According to B3LYP, tetragonal scheelite BiVO4 has a volume of 13.1 Å³/atom. Experimentally, BiVO4 (Pbcn) has a volume of 13.51 Å³/atom (diffraction).
At the TASK level, Li2Mo2O5(SeO3)2 (Pmn21) (at the r2SCAN geometry) shows a computed band gap of 2.97 eV.